Computed values

Within r2SCAN meta-GGA, In$_2$NiY [No. 63] is found to have a dω/dP of the highest-frequency phonon of 3.6 cm-1/GPa, a mode Grüneisen parameter of the highest-frequency phonon of 1.63, a lowest Grüneisen parameter among modes from 50 cm-1 upward of 1.4 and an elastic bulk modulus of 88 GPa.
Within r2SCAN meta-GGA, cubic lanthanum oxide is found to have a dω/dP of the highest-frequency phonon of 5.8 cm-1/GPa, a mode Grüneisen parameter of the highest-frequency phonon of 1.36, a lowest Grüneisen parameter among modes from 50 cm-1 upward of -1.4 and an elastic bulk modulus of 119 GPa. Measurements on La2O3 (A-type hexagonal, P-3m1) find a bulk modulus of 113 GPa.
Cu$_2$LuO$_4$ [No. 15] was studied in r2SCAN meta-GGA, where its dω/dP of the highest-frequency phonon equals 4.0 cm-1/GPa, its mode Grüneisen parameter of the highest-frequency phonon equals 1.10, its lowest Grüneisen parameter among modes from 50 cm-1 upward equals 0.18 and its elastic bulk modulus equals 179 GPa.
PdPrZn [No. 189] was studied in r2SCAN meta-GGA, where its dω/dP of the highest-frequency phonon equals 4.2 cm-1/GPa, its mode Grüneisen parameter of the highest-frequency phonon equals 2.20, its lowest Grüneisen parameter among modes from 50 cm-1 upward equals 1.1 and its elastic bulk modulus equals 84 GPa.
pyrochlore O$_7$V$_2$Y$_2$ was studied in r²SCAN+U, where its dω/dP of the highest-frequency phonon equals 5.0 cm-1/GPa, its mode Grüneisen parameter of the highest-frequency phonon equals 1.41, its lowest Grüneisen parameter among modes from 50 cm-1 upward equals 0.13 and its elastic bulk modulus equals 211 GPa.
Within r2SCAN meta-GGA, Hf$_3$N$_8$Sc$_5$ [No. 166] is found to have a dω/dP of the highest-frequency phonon of 3.5 cm-1/GPa, a mode Grüneisen parameter of the highest-frequency phonon of 1.33, a lowest Grüneisen parameter among modes from 50 cm-1 upward of 1.21 and an elastic bulk modulus of 236 GPa.
Within r²SCAN+rVV10, CsGaS$_3$ [No. 14] is found to have a dω/dP of the highest-frequency phonon of 2.9 cm-1/GPa, a mode Grüneisen parameter of the highest-frequency phonon of 0.10, a lowest Grüneisen parameter among modes from 50 cm-1 upward of 0.08 and an elastic bulk modulus of 16 GPa.
α-Cu3V2O8 [P-1] was studied in r2SCAN meta-GGA, where its dω/dP of the highest-frequency phonon equals 4.0 cm-1/GPa, its mode Grüneisen parameter of the highest-frequency phonon equals 0.21 and its elastic bulk modulus equals 48 GPa. In the lab, Cu3V2O8 (P-1) shows a bulk modulus of 52 GPa (high-pressure synchrotron X-ray diffraction).
Within r2SCAN meta-GGA, zinc-blende aluminum arsenide [No. 216] is found to have a dω/dP of the highest-frequency phonon of 5.5 cm-1/GPa, a mode Grüneisen parameter of the highest-frequency phonon of 1.17, a lowest Grüneisen parameter among modes from 50 cm-1 upward of 1.17 and an elastic bulk modulus of 76 GPa. Experiment gives AlAs (F-43m) a bulk modulus of 77 GPa (zincblende).
Within r²SCAN+rVV10, AlAs$_2$In [No. 160] is found to have a dω/dP of the highest-frequency phonon of 5.8 cm-1/GPa, a mode Grüneisen parameter of the highest-frequency phonon of 1.10, a lowest Grüneisen parameter among modes from 50 cm-1 upward of -1.7 and an elastic bulk modulus of 68 GPa.
Within r2SCAN meta-GGA, MgB9N [R-3m] is found to have a dω/dP of the highest-frequency phonon of 8.0 cm-1/GPa, a mode Grüneisen parameter of the highest-frequency phonon of 1.43, a lowest Grüneisen parameter among modes from 50 cm-1 upward of -0.15 and an elastic bulk modulus of 215 GPa.
Within r2SCAN meta-GGA, Al$_6$Ge$_5$ [No. 167] is found to have a dω/dP of the highest-frequency phonon of 6.8 cm-1/GPa, a mode Grüneisen parameter of the highest-frequency phonon of 1.45, a lowest Grüneisen parameter among modes from 50 cm-1 upward of -1.2 and an elastic bulk modulus of 74 GPa.
beta-Mg$_{24}$Y$_5$ was studied in r2SCAN meta-GGA, where its dω/dP of the highest-frequency phonon equals 8.8 cm-1/GPa, its mode Grüneisen parameter of the highest-frequency phonon equals 1.26, its lowest Grüneisen parameter among modes from 50 cm-1 upward equals 1.0 and its elastic bulk modulus equals 41 GPa.
orthorhombic KCdF3 [Pnma] was studied in r2SCAN meta-GGA, where its dω/dP of the highest-frequency phonon equals 8.6 cm-1/GPa, its mode Grüneisen parameter of the highest-frequency phonon equals 1.07, its lowest Grüneisen parameter among modes from 50 cm-1 upward equals -0.9 and its elastic bulk modulus equals 60 GPa.
Al$_7$GaO$_{12}$ [No. 148] was studied in r2SCAN meta-GGA, where its dω/dP of the highest-frequency phonon equals 3.6 cm-1/GPa, its mode Grüneisen parameter of the highest-frequency phonon equals 1.15, its lowest Grüneisen parameter among modes from 50 cm-1 upward equals 0.65 and its elastic bulk modulus equals 254 GPa.
Within r²SCAN+U, Ni$_2$O$_7$Sc$_2$ [No. 227] is found to have a dω/dP of the highest-frequency phonon of 5.0 cm-1/GPa, a mode Grüneisen parameter of the highest-frequency phonon of 1.59, a lowest Grüneisen parameter among modes from 50 cm-1 upward of 0.75 and an elastic bulk modulus of 232 GPa.
chromium monoboride (CrB) [No. 63] was studied in r2SCAN meta-GGA, where its dω/dP of the highest-frequency phonon equals 4.0 cm-1/GPa, its mode Grüneisen parameter of the highest-frequency phonon equals 1.37 and its elastic bulk modulus equals 282 GPa. When it is measured, the bulk modulus is 269 GPa (powder, X-ray diffraction under hydrostatic compression).
Within r2SCAN meta-GGA, Ba122 (BaFe$_2$As$_2$) [No. 139] (remark: In frozen waves, with the same functional and other k-points, the mode nearest to the one at 110 cm⁻¹ lies at 94, so that frequency is doubtful) is found to have a dω/dP of the highest-frequency phonon of 4.5 cm-1/GPa, a mode Grüneisen parameter of the highest-frequency phonon of 1.06, a lowest Grüneisen parameter among modes from 50 cm-1 upward of 0.96 and an elastic bulk modulus of 59 GPa. In the lab, BaFe2As2 (I4/mmm) shows a bulk modulus of 65.7 GPa (tetragonal ThCr2Si2-type, 300 K, high-pressure synchrotron powder XRD).
FeHfSi [No. 62] was studied in r2SCAN meta-GGA, where its dω/dP of the highest-frequency phonon equals 3.6 cm-1/GPa, its mode Grüneisen parameter of the highest-frequency phonon equals 1.51, its lowest Grüneisen parameter among modes from 50 cm-1 upward equals 1.3 and its elastic bulk modulus equals 164 GPa.
rock-salt zirconium carbide was studied in r2SCAN meta-GGA, where its dω/dP of the highest-frequency phonon equals 3.9 cm-1/GPa, its mode Grüneisen parameter of the highest-frequency phonon equals 2.22, its lowest Grüneisen parameter among modes from 50 cm-1 upward equals 2.22 and its elastic bulk modulus equals 230 GPa. Experimentally, it has a bulk modulus of 223.1 GPa (rock salt, single crystal, from stiffness constants).
Within r2SCAN meta-GGA, Ir$_3$Mg$_3$Si$_8$ [No. 216] is found to have a dω/dP of the highest-frequency phonon of 4.7 cm-1/GPa, a mode Grüneisen parameter of the highest-frequency phonon of 1.44, a lowest Grüneisen parameter among modes from 50 cm-1 upward of 0.5 and an elastic bulk modulus of 138 GPa.
Al$_2$BiTe$_4$ [No. 126] was studied in r²SCAN+rVV10, where its dω/dP of the highest-frequency phonon equals 5.8 cm-1/GPa, its mode Grüneisen parameter of the highest-frequency phonon equals 0.33, its lowest Grüneisen parameter among modes from 50 cm-1 upward equals -0.1 and its elastic bulk modulus equals 21 GPa.
Within r²SCAN+rVV10, Bi$_3$O$_2$Sr$_6$ [No. 139] is found to have a dω/dP of the highest-frequency phonon of 3.2 cm-1/GPa, a mode Grüneisen parameter of the highest-frequency phonon of 0.40, a lowest Grüneisen parameter among modes from 50 cm-1 upward of 0.4 and an elastic bulk modulus of 42 GPa.
Within r2SCAN meta-GGA, MnP-type zirconium monotelluride is found to have a dω/dP of the highest-frequency phonon of 4.2 cm-1/GPa, a mode Grüneisen parameter of the highest-frequency phonon of 1.80, a lowest Grüneisen parameter among modes from 50 cm-1 upward of 0.7 and an elastic bulk modulus of 90 GPa.